crystal & symmetry & system & theory & remark & highest zone-center phonon [cm-1] & expt. \\
\hline
rhombohedral ordered Ge$_{0.25}$Si$_{0.75}$ & R3m & - & r²SCAN & without LO-TO splitting & 500 & Ge0.25Si0.75 (diamond-type random alloy, Fd-3m): highest zone-centre phonon 502 cm⁻¹ (film, 300 K, Raman scattering) \\
tetragonal CuIn$_{3}$P$_{2}$Se$_{2}$ & P$\bar{4}$m2 & - & MACE-MPA-0 (machine-learned potential) & without LO-TO splitting & 319 & - \\
trigonal Ti$_{2}$Mo$_{2}$S$_{5}$Te$_{3}$ & P3m1 & under uniaxial strain of +2.25% in the [1$\bar{1}$00] direction & rVV10 & without LO-TO splitting & 401 & - \\
tetragonal Ti$_{2}$AlSb$_{3}$ & P$\bar{4}$m2 & - & MACE-MPA-0 (machine-learned potential) & without LO-TO splitting & 277 & - \\